At the r2SCAN+D3(BJ) level, InFBrI [R3m] shows a volume per atom of 24.8 Å^3/atom. According to PET-MAD-S 1.6 (machine-learned potential), Ca2ZnWO6 [I4/m] has a volume per atom of 11.7 Å^3/atom. According to BEEF-vdW, CsTlCu₂Cl₄ [I222, #23] has a volume per atom of 35.1 Å^3/atom. According to r2SCAN meta-GGA, MgCdZn₄Se₂Te₄ [C222, #21] has a volume per atom of 28.3 Å^3/atom. According to r2SCAN meta-GGA, SiS₂ [Pnnm, #58] has a volume per atom of 17.2 Å^3/atom. In experiments on SiS2 (I-42d), the volume is 21.34 Å³/atom (diffraction). At the Stillinger-Weber (force field) level, ZnSe (+1.5% uniaxial strain along [110]) shows a volume per atom of 22.9 Å^3/atom. Experiment gives unstrained ZnSe (F-43m) a volume of 22.55 Å³/atom (diffraction). According to r2SCAN+rVV10, TlCdFBr₂ [P2₁/m, #11] (+0.5% biaxial strain in the (001) plane) has a volume per atom of 26.9 Å^3/atom. At the HSE06 hybrid DFT level, Hf₃TaBi₂P₂ [P3m1, #156] shows a volume per atom of 20.6 Å^3/atom.